First-principles data

formula & symmetry & system & measured & functional & remark & result \\
\hline
GaSb & - & - & shear modulus = 34.2 GPa (isotropic average of measured elastic constants), Young's modulus = 85 GPa (polycrystal, 298 K), C11 = 88.5 GPa (cubic, 298 K), C12 = 40.3 GPa (at 298 K, from ultrasonic wave velocities), C44 = 43.3 GPa (zincblende, single crystal), Poisson's ratio = 0.248 (isotropic average of measured elastic constants) & PET-OMAD-S (machine-learned potential) & - & G$_{VRH}$ 26.07 GPa; aggregate Young's modulus Y (VRH) 66.22 GPa; C$_{11}$ 70.71 GPa; C$_{12}$ 36.60 GPa; C$_{44}$ 34.65 GPa; Poisson's ratio (Voigt–Reuss–Hill average) 0.270 \\
orthorhombic SrCdAsCl & Pmm2 & - & - & SevenNet-l3i5+D3(BJ) (machine-learned potential) & doubtful & G$_{VRH}$ 18.54 GPa; aggregate Young's modulus Y (VRH) 49.62 GPa; Poisson's ratio (Voigt–Reuss–Hill average) 0.338; polycrystalline P-wave velocity 3.865 km s⁻¹; v$_{t}$ (polycrystal) 1.913 km s⁻¹; elastic Debye temperature θ$_{D}$ 217.4 K \\
wurtzite InSb & P63mc & - & InSb (F-43m): shear modulus = 22.1 GPa (isotropic average of measured elastic constants); InSb (zincblende, F-43m): Young's modulus = 61.9 GPa (isotropic polycrystal average) & DFT-PBE & doubtful & G$_{VRH}$ 18.31 GPa; aggregate Young's modulus Y (VRH) 47.06 GPa; C$_{11}$ 62.56 GPa; C$_{12}$ 27.54 GPa; C$_{13}$ 18.06 GPa; C$_{33}$ 75.77 GPa \\
hcp Al & P6$_{3}$/mmc & - & Al (Fm-3m): shear modulus = 26 GPa (typical value), Young's modulus = 69 GPa (bulk) & EAM (force field) & - & G$_{VRH}$ 24.47 GPa; aggregate Young's modulus Y (VRH) 66.73 GPa; C$_{11}$ 129.2 GPa; C$_{12}$ 70.37 GPa; C$_{13}$ 53.00 GPa; C$_{33}$ 123.6 GPa \\
V2W3N5 & P-6m2 & - & - & PET-MAD-S 1.6 (machine-learned potential) & - & G$_{VRH}$ 173.1 GPa; aggregate Young's modulus Y (VRH) 441.8 GPa; C$_{11}$ 572.4 GPa; C$_{12}$ 199.9 GPa; C$_{13}$ 180.1 GPa; C$_{33}$ 700.9 GPa \\
trigonal CSi$_{5}$ & P3m1 & - & - & GFN1-xTB (tight binding) & - & G$_{VRH}$ 43.94 GPa; aggregate Young's modulus Y (VRH) 113.7 GPa; C$_{11}$ 136.4 GPa; C$_{12}$ 69.10 GPa; C$_{13}$ 52.14 GPa; C$_{33}$ 215.2 GPa \\
monoclinic Ru$_{2}$PtPdSi$_{4}$ & Pm & - & - & MACE-MPA-0 (machine-learned potential) & - & G$_{VRH}$ 82.29 GPa; aggregate Young's modulus Y (VRH) 213.7 GPa \\
PbSiGe2 & P-4m2 & - & - & PET-OMAD-S (machine-learned potential) & - & G$_{VRH}$ 24.46 GPa; aggregate Young's modulus Y (VRH) 63.83 GPa; C$_{11}$ 90.35 GPa; C$_{12}$ 35.85 GPa; C$_{13}$ 39.70 GPa; C$_{33}$ 79.63 GPa \\
monoclinic ordered CuInS$_{0.5}$Se$_{1.5}$ & C2 & - & - & PET-MAD-S 1.6 (machine-learned potential) & - & G$_{VRH}$ 21.86 GPa; aggregate Young's modulus Y (VRH) 58.52 GPa \\
orthorhombic HgZn$_{2}$S$_{2}$Se & Imm2 & - & - & Stillinger-Weber (force field) & - & G$_{VRH}$ 23.36 GPa; aggregate Young's modulus Y (VRH) 63.32 GPa \\
Cu2InGaO4 & P-3m1 & - & - & DFT-PBE & - & G$_{VRH}$ 41.59 GPa; aggregate Young's modulus Y (VRH) 112.8 GPa; C$_{11}$ 171.4 GPa; C$_{12}$ 78.09 GPa; C$_{13}$ 94.90 GPa \\
LiAgIn2Te4 & I-4 & - & - & PET-OMat-S (machine-learned potential) & - & G$_{VRH}$ 10.25 GPa; aggregate Young's modulus Y (VRH) 27.30 GPa; C$_{11}$ 34.28 GPa; C$_{12}$ 22.46 GPa; C$_{13}$ 23.31 GPa; C$_{33}$ 37.11 GPa \\
trigonal ordered Sc$_{0.5}$Ga$_{0.5}$N & P3m1 & - & - & SevenNet-l3i5 (machine-learned potential) & - & G$_{VRH}$ 50.17 GPa; aggregate Young's modulus Y (VRH) 135.4 GPa; C$_{11}$ 243.0 GPa; C$_{12}$ 119.1 GPa; C$_{13}$ 114.1 GPa; C$_{33}$ 185.2 GPa \\
trigonal CdHgZnS$_{3}$ & P3m1 & - & - & MACE-MPA-0 (machine-learned potential) & - & G$_{VRH}$ 18.17 GPa; aggregate Young's modulus Y (VRH) 48.99 GPa; C$_{11}$ 82.35 GPa; C$_{12}$ 40.13 GPa; C$_{13}$ 35.25 GPa; C$_{33}$ 99.37 GPa \\
tetragonal Fe$_{5}$Pt$_{2}$Ni$_{3}$ & P4/mmm & - & - & PET-OMat-S (machine-learned potential) & - & G$_{VRH}$ 97.60 GPa; aggregate Young's modulus Y (VRH) 247.9 GPa; C$_{11}$ 353.9 GPa; C$_{12}$ 47.87 GPa; C$_{13}$ 136.5 GPa; C$_{33}$ 265.5 GPa \\
orthorhombic ZrGe$_{2}$SiO$_{8}$ & Pmmm & - & - & SevenNet-l3i5 (machine-learned potential) & - & G$_{VRH}$ 107.8 GPa; aggregate Young's modulus Y (VRH) 276.6 GPa \\
cubic AuZn$_{3}$ & Pm$\bar{3}$m & at the lattice parameters of AuCu$_{3}$ & - & PET-OMAD-S (machine-learned potential) & - & G$_{VRH}$ 49.71 GPa; aggregate Young's modulus Y (VRH) 138.6 GPa; C$_{11}$ 252.9 GPa; C$_{12}$ 200.9 GPa; C$_{44}$ 76.60 GPa \\
hexagonal ZnSe & P6$_{3}$mc & at the lattice parameters of ZnS & unstrained ZnSe (F-43m): shear modulus = 28.5 GPa (polycrystal); unstrained ZnSe (cubic, F-43m): Young's modulus = 67.2 GPa & DFT (LDA) & - & G$_{VRH}$ 21.45 GPa; aggregate Young's modulus Y (VRH) 61.14 GPa; C$_{11}$ 161.8 GPa; C$_{12}$ 131.3 GPa; C$_{13}$ 107.3 GPa \\
tetragonal RhNi$_{3}$CuAl$_{5}$ & P4mm & - & - & SevenNet-0 (machine-learned potential) & - & G$_{VRH}$ 31.53 GPa; aggregate Young's modulus Y (VRH) 88.67 GPa; C$_{11}$ 180.1 GPa; C$_{12}$ 145.4 GPa; C$_{13}$ 146.0 GPa; C$_{33}$ 181.3 GPa \\
tetragonal CsLiCoF$_{4}$ & P4/mmm & - & - & PET-OMat-S (machine-learned potential) & not the ground state & G$_{VRH}$ 8.90 GPa; aggregate Young's modulus Y (VRH) 24.61 GPa; C$_{11}$ 95.63 GPa; C$_{12}$ 31.21 GPa; C$_{13}$ 12.12 GPa; C$_{33}$ 42.36 GPa \\
orthorhombic ordered Cs$_{0.5}$K$_{0.5}$Cl & Cmcm & - & - & PET-MAD-S 1.6 (machine-learned potential) & - & G$_{VRH}$ 7.33 GPa; aggregate Young's modulus Y (VRH) 19.01 GPa; Poisson's ratio (Voigt–Reuss–Hill average) 0.297; polycrystalline P-wave velocity 3.003 km s⁻¹; v$_{t}$ (polycrystal) 1.615 km s⁻¹; elastic Debye temperature θ$_{D}$ 162.7 K \\
orthorhombic Rh$_{3}$AgB$_{4}$ & Pmm2 & - & - & PET-OMAD-S (machine-learned potential) & doubtful: it relaxed to a cell whose proportions differ from the given one's by over 8% & G$_{VRH}$ 81.85 GPa; aggregate Young's modulus Y (VRH) 221.2 GPa \\
alpha-Sn & - & - & C11 = 69 GPa (semiconducting form), C12 = 29.3 GPa (gray tin), C44 = 36.2 GPa (semiconducting form); Sn (I41/amd): shear modulus = 20.8 GPa, Poisson's ratio = 0.36; Sn (tetragonal (white tin), I41/amd): Young's modulus = 53 GPa & rVV10 & - & G$_{VRH}$ 18.43 GPa; aggregate Young's modulus Y (VRH) 47.07 GPa; C$_{11}$ 52.12 GPa; C$_{12}$ 26.79 GPa; C$_{44}$ 23.69 GPa; Poisson's ratio (Voigt–Reuss–Hill average) 0.277 \\
InGaAlAs3 & Cm & - & - & GFN1-xTB (tight binding) & - & G$_{VRH}$ 19.44 GPa; aggregate Young's modulus Y (VRH) 52.64 GPa; Poisson's ratio (Voigt–Reuss–Hill average) 0.354; empirical Vickers hardness estimate 2.936 GPa; polycrystalline P-wave velocity 4.093 km s⁻¹; v$_{t}$ (polycrystal) 1.947 km s⁻¹ \\